Simulation summary

Ta4Mo2RuCo (space group R-3m) / MACE-MPA-0 (machine-learned potential) / volume 16 Å³ per atom
GaSb, on the lattice of InSb / PW91 / longitudinal speed of sound in a polycrystal 3.103 km/s / transverse speed of sound in a polycrystal 2.152 km/s / elastic Debye temperature 210.7 K [lab value: unstrained GaSb (sphalerite, F-43m): Debye temperature = 267 K (298 K)]
tetragonal BaTiO3 (space group P4mm), -2.4% biaxial strain in the (001) plane / GGA-PBE (remark: without LO-TO splitting) / highest zone-center phonon frequency 644 cm⁻¹ [lab value: unstrained BaTiO3 (P4mm): highest zone-centre phonon = 515 cm⁻¹ (single crystal, Raman)]
Mo, at 20 GPa / GGA-PBE / density of states within about 0.2 eV of the Fermi level 0.597 states/eV per atom / mean Fermi velocity 8.536 10⁵ m/s / Drude plasma energy (mean over directions) 9.549 eV / resistivity times mean free path, ρλ (mean over directions) 5.334 10⁻¹⁶ Ω m² [lab value: Mo (Im-3m): product of resistivity and mean free path = 7.7 10⁻¹⁶ Ω m² (film, 295 K, by Fuchs' model, Fuchs-Sondheimer fit of resistivity against thickness); Mo (Im-3m) at ambient pressure: plasma energy = 7.2 eV (295 K, Drude fit)]
ordered Ge0.125Si0.875 (space group P-43m), -2.25% biaxial strain in the (001) plane / HSE06@PBE / calculated smallest direct gap 0.744 eV
Lu2IrCoC2 (space group Pmmm) / GGA-PBEsol / lattice constant a 3.563 Å / lattice constant b 3.789 Å / lattice constant c 6.431 Å / density 11.96 g/cm³ / mean distance to the nearest neighbour 2.033 Å
K5NaSe3 (space group P-62m) / GGA-PBE / lattice constant a 9.012 Å / lattice constant c 4.825 Å / density 2.228 g/cm³ / mean distance to the nearest neighbour 3.098 Å / shortest distance from Na to its first shell of neighbours 2.748 Å / longest distance from Na to its first shell of neighbours 2.748 Å
ZrGeSiO6 (space group P2) / SCAN (remark: doubtful) / hole mass (harmonic mean over directions) 2.626 m_e
Cu2BiCl (space group R3m) / GGA-PBE / density of states within about 0.2 eV of the Fermi level 0.222 states/eV per atom
2H-WSe2 (space group P63/mmc), +2% biaxial strain in the (0001) plane, other dimensions held / rev-vdW-DF2 / energy relative to the unstrained cell 11.42 meV/atom / mean in-plane stress, positive in tension 4.190 GPa
Fe2Pt3 (space group R-3m), spins ferromagnetic / rev-vdW-DF2 / net magnetic moment 1.3 μB per atom
SrFeNO2 (space group P4/mmm) / GGA-PBE / net magnetic moment 0.4 μB per atom
ordered Cd0.5Hg0.5S0.5Se0.5 (space group P3m1) / mBJ / calculated smallest direct gap 0.794 eV
Au2PdAg (space group F-43m) / r²SCAN (remark: without LO-TO splitting) / highest zone-center phonon frequency 159 cm⁻¹
half-Heusler TiNiSn (space group F-43m) / GGA-PBE / lowest optical phonon at the zone centre (negative if imaginary) 215.2 cm⁻¹
InMnO3 (space group P63/mmc), spins ferromagnetic / r²SCAN (remark: doubtful: it includes the strain energy of another functional's geometry) / formation energy -2.0 eV per atom